| Formula | Space group | Case | Method | Remark | Result | experimental value |
|---|---|---|---|---|---|---|
| n = 3 Ruddlesden-Popper Ba4Pb3O10 | - | - | r²SCAN | - | theoretical density 7.839 g/cm3; ⟨dNN⟩ 2.302 Å; unit-cell parameter a 4.308 Å; c-axis lattice parameter 30.38 Å; mean bond length between the Pb site and its 6 nearest neighbours 2.153 Å | a = 4.287, c = 30.217 Å (neutron powder diffraction) |
| CdY2PbO6 | R3 | - | GGA-PBEsol | - | me* 0.44 mₑ | - |
| CuAl2-type Ta2Ni | - | biaxial ε∥ = -2%, (100) plane | EAM (force field) | - | cell volume per atom 15.2 Å³ per atom | unstrained Ta2Ni (I4/mcm): volume = 15.55 Å³/atom (diffraction) |
| zinc-blende indium phosphide | - | - | r2SCAN+D3(BJ)-ATM | - | cell volume per atom 25.5 Å³ per atom | volume = 25.41 Å³/atom (diffraction) |
| CoNi3Fe2 | P2/m | - | PBEsol+DMFT | - | largest long-lived d-shell local moment in the paramagnetic state 2.182 μ_B; largest unscreened (instantaneous) d-shell local moment 2.559 μ_B | - |
| TiGeO4 | I-4m2 | +2% biaxial strain in the (001) plane, other dimensions held | rigid-ion Morse (force field) | - | elastic strain energy 13.69 meV/atom; average in-plane stress (tensile positive) 9.550 GPa | - |
| CaCdAsCl | R-3m | lattice fixed to that of CaZnAsCl | PET-OMAD-S+D3(BJ) (machine-learned potential) | without LO-TO splitting | highest Γ-point phonon frequency 285 cm^-1 | - |
| thallium(I) sulfide (Tl2S) | P-3m1 | - | PET-MAD-S 1.6 (machine-learned potential) | - | Γ-point frequency of the computational cell's topmost phonon branch 202.5 cm^-1 | - |
| Zr2SiGeO8 | I-4m2 | biaxial ε∥ = +2%, (110) plane | GGA-PBEsol | without LO-TO splitting | highest Γ-point phonon frequency 927 cm^-1 | - |
| FeIr3 | Fmmm | - | mBEEF | - | density of states within about 0.4 eV of the Fermi energy 0.746 states/eV per atom; spin polarization ratio near the Fermi energy 5.04 %; maximum local spin moment 3.094 μ_B | - |
| LaNi3Cu2 | P6/mmm | biaxial ε∥ = -2.4%, (0001) plane | DFT-LDA | - | density of states within about 0.2 eV of the Fermi energy 0.566 states/eV per atom | - |
| TaNi | P4/nmm | - | HISS | - | cell volume per atom 14.1 Å³ per atom | - |
| WTi3Si3Ge | Pm | - | DFT-LDA | - | cell volume per atom 14.5 Å³ per atom | - |
| Cd3PBr2Cl | Pm | - | r²SCAN | - | compression modulus 17 GPa | - |
| NbIr3 | Pm-3m | +1% uniaxial strain along [111] | GGA-PBEsol | - | cell volume per atom 14.7 Å³ per atom | unstrained NbIr3 (Pm-3m): volume = 14.75 Å³/atom (diffraction) |
| Mg4IrAuSn2 | P-6m2 | - | GGA-PBEsol | without LO-TO splitting | highest Γ-point phonon frequency 301 cm^-1 | - |
| Ti3Pt2Si | P4/mmm | lattice fixed to that of Ti3Pt2Ga | PET-OMat-S (machine-learned potential) | without LO-TO splitting | highest Γ-point phonon frequency 313 cm^-1 | - |
| Sc6As2PSe3 | C2/m | -1.2% uniaxial strain parallel to [100] | r2SCAN+D3(BJ) | - | density of states within about 0.4 eV of the Fermi energy 0.389 states/eV per atom; elastic strain energy 1.422 meV/atom; uniaxial stress (tension positive) -1.944 GPa | - |
| In3P2Sb | P3m1 | - | PET-OMAD-S (machine-learned potential) | without LO-TO splitting | highest Γ-point phonon frequency 310 cm^-1 | In3P2Sb (alloy, F-43m): highest zone-centre phonon = 295 cm⁻¹ (film, room-temperature Raman scattering) |
| PtCuAl2 | P-6m2 | - | r²SCAN | - | theoretical density 9.090 g/cm3; ⟨dNN⟩ 2.580 Å; unit-cell parameter a 2.880 Å; c-axis lattice parameter 7.948 Å; mean bond length between the Pt site and its 12 nearest neighbours 2.747 Å | - |
| ZnAsSe2S | P-1 | - | HSE06+D3(BJ) | - | calculated energy band gap 1.98 eV | - |
| MgRuO4 | Pnc2 | - | GGA-PBEsol | - | cell volume per atom 10.5 Å³ per atom | - |
| In4GaAsSb4 | Imm2 | +1.2% biaxial strain in the (001) plane | optPBE-vdW | - | elastic strain energy 1.610 meV/atom; average in-plane stress (tensile positive) 0.626 GPa | - |
| NiAs-type barium oxide | P6_3/mmc | - | r²SCAN | - | Voigt–Reuss–Hill shear modulus 29.89 GPa; Young's modulus E in the Hill approximation 79.16 GPa; elastic tensor component C11 114.8 GPa; elastic tensor component C12 65.94 GPa; elastic tensor component C13 35.98 GPa | BaO (Fm-3m): shear modulus = 36 GPa (298 K) |
| Bi4SSeTe4 | Pm | - | r2SCAN+D3(BJ) | - | lowest q = 0 optical phonon frequency ν_opt (minus sign if imaginary) 34.64 cm^-1 | - |
| Cd3Mg2SeTe4 | I-4m2 | - | GGA-PBEsol | - | compression modulus 41 GPa | - |
| La2Pd2PBiO2 | P4mm | - | r²SCAN | - | unit-cell parameter a 4.234 Å; c-axis lattice parameter 8.833 Å; theoretical density 7.996 g/cm3; ⟨dNN⟩ 2.431 Å; minimum distance from La to its nearest neighbors 2.377 Å; longest La bond length in the first coordination shell 2.439 Å | - |
| AgNi2InSb | P3m1 | - | GGA-PBEsol | - | lowest q = 0 optical phonon frequency ν_opt (minus sign if imaginary) 88.88 cm^-1; phonon resistivity ρph perpendicular to c at T = 300 K 9.034 μΩ-cm; phonon-limited electrical resistivity ρc at 300 K 25.82 μΩ-cm; total EPC strength λ 0.210; electron mean free path at 300 K 12.56 nm | - |
| Hf3AgCu2 | P4/mmm | - | WC | - | density of states within about 0.2 eV of the Fermi energy 1.289 states/eV per atom | - |
| SrAg5In | I-4m2 | - | GGA-PBEsol | - | elastic tensor component C33 143.1 GPa; elastic tensor component C44 16.06 GPa; isotropic Poisson ratio (VRH) 0.363; longitudinal wave velocity of the polycrystalline aggregate 3.546 km/s; transverse acoustic velocity vT in polycrystalline form 1.646 km/s; elastic-constant Debye temperature TD 202.5 K | - |
| In8P7As | P3m1 | - | PET-OMat-S (machine-learned potential) | - | elastic tensor component C44 26.00 GPa; isotropic Poisson ratio (VRH) 0.270; empirical-model Hv 4.582 GPa; longitudinal wave velocity of the polycrystalline aggregate 4.537 km/s; transverse acoustic velocity vT in polycrystalline form 2.546 km/s; elastic-constant Debye temperature TD 281.8 K | - |
| TiCrNiAl | F-43m | - | HSE | - | net spin moment 1.25 μB per atom | - |